First-principles data

formula  symmetry  case  theory  remark  result  experiment
CaMgAsI  Pmm2  +0.5% biaxial strain in the (001) plane  PBE+D3  -  energy relative to the unstrained cell 0.138 meV/atom; mean in-plane stress, positive in tension 0.135 GPa  -
Hf₂ZrCN₂  C2/m  C2/m order  r²SCAN+rVV10  -  density of states within about 0.4 eV of the Fermi level 0.233 states/eV per atom  -
TiNb3Ru4  Cmmm  -  PET-OMat-S (machine-learned potential)  -  formation energy -0.33 eV per atom  -
HgZnS₂  P3m1  -  PBE  -  hole mass (harmonic mean over directions) 0.172 m_e; shear modulus (Hill average) 21.59 GPa; Young's modulus (Hill average) 57.52 GPa; elastic constant C11 81.69 GPa; elastic constant C12 42.77 GPa  -
B1 cadmium telluride  -  -  PET-OMAD-S (machine-learned potential)  -  bulk modulus 49 GPa  bulk modulus = 68.7 GPa (6-coordinate, high-pressure phase)
indium monosulfide (InS)  P6₃/mmc  -  vdW-DF-cx  -  calculated smallest direct gap 0.737 eV  InS (Pnnm): smallest direct gap = 2.44 eV (single crystal, 300 K, optical measurements)
In₃B₃N₅As  P3m1  -  rSCAN  -  density of states within about 0.4 eV of the Fermi level 0.160 states/eV per atom  -
Ba3WS6  Fm-3m  at 4.5 GPa  B3LYP  -  calculated smallest direct gap 1.148 eV  -
Cu₂CdSnO₄  P3̄m1  +0.5% biaxial strain in the (10-10) plane  MACE-MPA-0 (machine-learned potential)  -  energy relative to the unstrained cell 0.440 meV/atom; mean in-plane stress, positive in tension 0.936 GPa  -
ZrSSe  P3m1  -  optB88-vdW  without LO-TO splitting  highest zone-center phonon frequency 307 cm⁻¹  -
NiPtAg2Cu4  P4/mmm  -2.4% biaxial strain in the (001) plane  PBEsol  -  density of states within about 0.4 eV of the Fermi level 0.406 states/eV per atom; energy relative to the unstrained cell 4.518 meV/atom; mean in-plane stress, positive in tension -1.882 GPa  -
FePdSi₄  R3̄m  -2.25% biaxial strain in the (0001) plane  r²SCAN+rVV10  -  density of states within about 0.2 eV of the Fermi level 0.274 states/eV per atom  -